We ran r2SCAN+U on FFeO [Pmc21] and found that its magnetic moment is 0.00 Bohr magnetons per atom.

When MoO6TaTh [P21/c] is calculated with r2SCAN+rVV10, the maximum local magnetic moment is 1.10 μ_B, the magnetic polarization J is 0.00 T and the energy of the lowest non-ferromagnetic order relative to the ferromagnetic state is -172 meV per magnetic atom.

When LaO(O2) [P-4m2] is calculated with r2SCAN, the volumetric mass density is 5.43 g/cm3 and the cohesive energy E_c is 5.36 eV per atom.

When the (10-11) surface of Ba2Pd3Ag8Cd6 [R-3m] is calculated with r2SCAN, the WF is 3.31 eV.

When GaO [Pnnm] is calculated with rev-vdW-DF2, the V/N is 14.6 A^3/atom.

We ran r2SCAN on CuGe3Hf5 [P63/mcm] and found that its V/N is 17.9 A^3/atom.

When Cu2GeMgO4 [Pc] is calculated with r2SCAN, the modulus of rigidity is 29 GPa and the tensile modulus is 79 GPa.

When Cu2Mn3O8 [C2/m] is calculated with r2SCAN+U (remark: the magnetic order is undecided), the maximum local magnetic moment is 2.62 μ_B and the magnetic polarization J is 0.00 T.

When the (0001) facet of PtRu3 [R-3m] (sites: 2) is calculated with the study of adsorption in the RPA (on RPBE's orbitals and structures), the ΔE_RPA (top − best non-top site) for H adsorption is 0.03 eV.

We ran r2SCAN on ordered Hf1.5Zr1.5Ni [Amm2] and found that its volumetric mass density is 9.83 g/cm3, its decomposition energy ΔE_d (compound minus competing phases) is 36 meV atom⁻¹, its cohesive energy E_c is 5.91 eV per atom and its DOS at E_F is 1.12 per eV per atom.

When O17Ti9 [Cm] is calculated with r2SCAN, the V/N is 11.5 A^3/atom. Experimentally, O17Ti9 (P-1) has a volume of 10.45 Å³/atom (diffraction).

We ran r2SCAN+rVV10 on rhombohedral Bi2Te3 and found that its V/N is 35.1 A^3/atom. Experimentally, it has a volume of 33.87 Å³/atom (diffraction).

We ran r2SCAN+rVV10 on the (111) surface of AgC2O2 [P21/c] and found that its surface energy per unit area is 0.40 J/m^2.

We ran r2SCAN+rVV10 on Li11RbS16Sb3Ta [P21] and found that its magnetic moment is 0.00 Bohr magnetons per atom.

We ran r2SCAN+rVV10 on ordered SrTe0.5Se0.5 [R-3m] and found that its volumetric mass density is 4.72 g/cm3, its decomposition energy ΔE_d (compound minus competing phases) is 17 meV atom⁻¹ and its cohesive energy E_c is 4.47 eV per atom.

We ran r2SCAN on B3CSc2 [Cmcm] and found that its ΔE_f is -0.74 eV per atom.

When the (10-13) facet of Cu2LaSi [P63/mmc] is calculated with r2SCAN, the surface energy per unit area is 1.20 J/m^2.

When the (101) facet of Al10Si2Sr3 [C2/m] is calculated with r2SCAN, the WF is 3.77 eV.

When Al8H8Mo3N16Nb [Pmm2] is calculated with r2SCAN, the modulus of rigidity is 54 GPa and the tensile modulus is 131 GPa.

We ran HSEsol on ordered Mg0.5Zn0.5Te [P-4m2] and found that its computed smallest direct band-gap energy E_g,dir is 2.47 eV, its volumetric mass density is 4.70 g/cm3 and its decomposition energy ΔE_d (compound minus competing phases) is 18 meV atom⁻¹.

When CuO4Ru [Cmmm] is calculated with r2SCAN (remark: with most of the surface rearranged), the area-averaged γ of the equilibrium crystal shape (ECS) is 0.68 J/m^2, the proportion of the equilibrium particle surface occupied by the dominant facet type is 67 %, the flatness of the crystal's equilibrium form is 1.27, the crystal elongation from the Wulff construction is 1.09, the Wulff crystal sphericity is 0.88 and the E_form (5 nm NP) is -0.800 eV per atom.

When Al3Mo7N12 [P312] is calculated with r2SCAN, the volumetric mass density is 6.98 g/cm3, the decomposition energy ΔE_d (compound minus competing phases) is 74 meV atom⁻¹ and the cohesive energy E_c is 5.70 eV per atom.

We ran r2SCAN on BiO32Sr12V7 [P1] (element: O) and found that its formation energy of a surface O vacancy is 0.58 eV.

When NO2TaTi2 [Pmm2] is calculated with r2SCAN, the magnetic moment is 0.00 Bohr magnetons per atom.